NaYS2 (space group R-3m, #166); GGA-PBEsol; lattice constant a 3.935 Å; lattice constant c 19.77 Å; density 3.308 g/cm³; mean distance to the nearest neighbour 2.765 Å; vs experiment: a = 3.968, c = 19.89 Å (α-NaFeO2 type, X-ray diffraction)
NaNCO (space group R3m, #160), under biaxial strain of -2% in the (11-20) plane; r2SCAN meta-GGA; lattice constant a 3.526 Å; lattice constant c 14.77 Å; density 1.996 g/cm³; mean distance to the nearest neighbour 1.497 Å; shortest distance from Na to its first shell of neighbours 2.394 Å; longest distance from Na to its first shell of neighbours 2.435 Å; vs experiment: unstrained NaNCO (F5_1 type, R3m): density 1.937 g/cm³; unstrained NaNCO (R3m): a = 3.576, c = 15.1 Å
HfZrTi2N2 (space group Amm2, #38); r2SCAN meta-GGA; lattice constant a 3.155 Å; lattice constant b 7.014 Å; lattice constant c 7.590 Å; density 7.781 g/cm³; mean distance to the nearest neighbour 2.143 Å
wurtzite ZnTe (space group P63mc); GGA-PBEsol; lattice constant a 4.280 Å; lattice constant c 7.047 Å; density 5.732 g/cm³; mean distance to the nearest neighbour 2.627 Å; shortest distance from Zn to another atom 2.627 Å; vs experiment: a = 4.31, c = 7.09 Å (hexagonal high-temperature form, high-temperature form, above 430 C); ZnTe (zincblende, F-43m): density 5.65 g/cm³ (300 K)
V (space group Im-3m); GGA-PBEsol; lattice constant a 2.959 Å; density 6.529 g/cm³; mean distance to the nearest neighbour 2.563 Å; mean distance from V to its 8 nearest neighbours 2.563 Å; vs experiment: a = 3.024 Å (298 K, X-ray diffraction), density 6.1 g/cm³ (293 K)
ZrW2 (space group Fd-3m, #227); GGA-PBEsol; lattice constant a 7.579 Å; density 14.01 g/cm³; mean distance to the nearest neighbour 2.834 Å; shortest distance from W to its first shell of neighbours 2.679 Å; longest distance from W to its first shell of neighbours 2.679 Å; vs experiment: a = 7.621 Å (C15), density 14.31 g/cm³ (Cu2Mg type)
MgZnO2 (space group P-6m2, #187), under biaxial strain of -2% in the (0001) plane; GGA-PBEsol; lattice constant a 3.402 Å; lattice constant c 4.365 Å; density 4.618 g/cm³; mean distance to the nearest neighbour 1.964 Å; shortest distance from Mg to its first shell of neighbours 1.964 Å; longest distance from Mg to its first shell of neighbours 2.182 Å
CsCl-type BeNi; GGA-PBEsol; lattice constant a 2.584 Å; density 6.516 g/cm³; mean distance to the nearest neighbour 2.238 Å; mean distance from Be to its 8 nearest neighbours 2.238 Å; vs experiment: a = 2.608 Å (CsCl type (B2)), density 6.25 g/cm³ (B2)
chromatite (CaCrO4); GGA-PBEsol; lattice constant a 7.226 Å; lattice constant c 6.222 Å; density 3.191 g/cm³; mean distance to the nearest neighbour 1.767 Å; vs experiment: a = 7.25, c = 6.34 Å (ZrSiO4 type), density 3.12 g/cm³
IrO2 (space group P42/mnm, #136), at 9 gigapascals; GGA-PBEsol; lattice constant a 4.431 Å; lattice constant c 3.150 Å; density 12.04 g/cm³; mean distance to the nearest neighbour 1.938 Å; shortest distance from O to its first shell of neighbours 1.938 Å; longest distance from O to its first shell of neighbours 1.977 Å; vs experiment: IrO2 (rutile, P42/mnm) at ambient pressure: a = 4.49, c = 3.14 Å; IrO2 (tetragonal, P42/mnm) at ambient pressure: density 11.66 g/cm³
AlCu (space group P63/mmc, #194); GGA-PBEsol; lattice constant a 2.747 Å; lattice constant c 8.088 Å; density 5.690 g/cm³; mean distance to the nearest neighbour 2.570 Å; vs experiment: AlCu (body-centered orthorhombic): density 5.13 g/cm³
PdTe2 (space group P-3m1, #164), under biaxial strain of +1.2% in the (0001) plane; GGA-PBEsol; lattice constant a 4.088 Å; lattice constant c 5.002 Å; density 8.293 g/cm³; mean distance to the nearest neighbour 2.708 Å; shortest distance from Te to its first shell of neighbours 2.708 Å; longest distance from Te to its first shell of neighbours 2.708 Å; vs experiment: unstrained PdTe2 (Cd(OH)2 (C6) type, P-3m1): density 8.3 g/cm³ (single crystal, X-ray density); unstrained PdTe2 (P-3m1): a = 4.03, c = 5.12 Å